Computed values

## monoclinic Ga$_{2}$Ag$_{2}$STe$_{3}$ (Pm, No. 6), P1 ordering, 50% unlike pairs
DFT (r2SCAN) results
D$_{calc}$: 5.573 g/cc
mean nearest-neighbour distance: 2.511 Å
cell parameter a: 7.477 Å
b: 8.665 Å
length of lattice vector c: 7.510 Å
conventional unit-cell parameter β: 109.4 °

## cubic WNaF$_{6}$ (Fm-3m, No. 225)
DFT (r2SCAN) results
D$_{calc}$: 3.729 g/cc
mean nearest-neighbour distance: 1.948 Å
cell parameter a: 8.298 Å
average distance from the W site to its 6 nearest neighbors: 1.906 Å
experiment: a = 8.18 Å (powder X-ray diffraction)

## orthorhombic Ag$_{2}$BaSiO$_{3}$Se (Cmm2, No. 35), -1% (100) biaxial strain
DFT-PBEsol results
remark: doubtful
reciprocal of the direction-averaged inverse hole effective mass: 1.334 m0

## orthorhombic Ni$_{2}$Se (Cmcm, No. 63), under uniaxial strain of +2% in the [001] direction
r²SCAN+rVV10 results
maximum distance from Ni to its first-shell neighbors: 2.536 Å
mean transverse strain ε$_{trans}$: -0.617 %